crystal; symmetry; system; method; result; experiment
ordered Ba₀.₅Sr₀.₅ScF₅; C2, No. 5; -; PBEsol; calculated min. direct gap 6.551 eV; -
KAlTe2; P42/m; +1.5% biaxial strain in the (001) plane; HSE06; "calculated min. direct gap 3.160 eV; directional harmonic mean hole mass ⟨1/mh*⟩⁻¹ 0.982 m_0; E_strained − E_unstrained 0.639 meV/atom; average in-plane stress (tensile positive) 0.147 GPa"; -
Bi1 Sb1 Se4; P1̄, No. 2; -; HSE06+D3; "calculated min. direct gap 1.278 eV; directional harmonic mean hole mass ⟨1/mh*⟩⁻¹ 0.753 m_0"; -
Bi1 Br1 Po1; P3m1, No. 156; +2% uniaxial strain along [11-20]; LDA; calculated min. direct gap 0.602 eV; -
silicon carbide; P3m1, No. 156; -; HSE06; "calculated min. direct gap 3.857 eV; directional harmonic mean hole mass ⟨1/mh*⟩⁻¹ 0.530 m_0"; "SiC (3C, F-43m): smallest direct gap 5.8 eV (X5v-X1c critical point transition, assigned with band calculation, reflectivity); SiC (α, hexagonal, P63mc): hole mass 1 m_e"
Cu6SnWSe8; F-43m; -; TPSSh; calculated min. direct gap 0.851 eV; -
Al3 B2 Sb5; I4̄m2, No. 119; -1.5% biaxial strain in the (001) plane; MGGAC; calculated min. direct gap 0.738 eV; -
In3Se2S; P3m1; at 3 GPa; optB88-vdW; calculated min. direct gap 0.543 eV; -
TlSbF6; R-3; -; HSE06; "calculated min. direct gap 6.154 eV; Voigt–Reuss–Hill shear modulus 5.80 GPa; E_Hill 14.80 GPa; E − E(R3̄m) -0.32 meV/atom; longitudinal wave velocity of the polycrystalline aggregate 1.907 km s⁻¹; transverse sound velocity vt of the polycrystalline aggregate 1.062 km s⁻¹"; -
Ge1 Pb1 Se4 Sr1; Ama2, No. 40; +3.6% shear strain between [100] and [010]; MN12-SX; "calculated min. direct gap 2.307 eV; median optical transition energy 5.002 eV"; -
Mg1 Se3 Zn2; I4̄m2, No. 119; -; PBEsol; calculated min. direct gap 1.569 eV; -
AgBiSiSe4; I-4; on the lattice of AgInSiSe4; PBEsol; calculated min. direct gap 0.940 eV; -
Ba2 Ni1 O6 Pd1; R3, No. 146; -; HSE06; calculated min. direct gap 2.402 eV; -
Al2 As5 B1 Ga2; R3m, No. 160; -; r²SCAN; calculated min. direct gap 0.399 eV; -
ordered Ba₀.₂Ca₀.₈Te₀.₆Se₀.₄; Cm, No. 8; +2.4% biaxial strain in the (010) plane; HSE06; "calculated min. direct gap 2.706 eV; directional harmonic mean hole mass ⟨1/mh*⟩⁻¹ 0.388 m_0; E_strained − E_unstrained 8.687 meV/atom; average in-plane stress (tensile positive) 1.756 GPa"; -
ordered Mg₀.₅Zn₀.₅O; C2/m, No. 12; at 16 GPa; PBEsol; calculated min. direct gap 2.602 eV; Mg0.5Zn0.5O (alloy, P63mc): band gap 4.5 eV (film)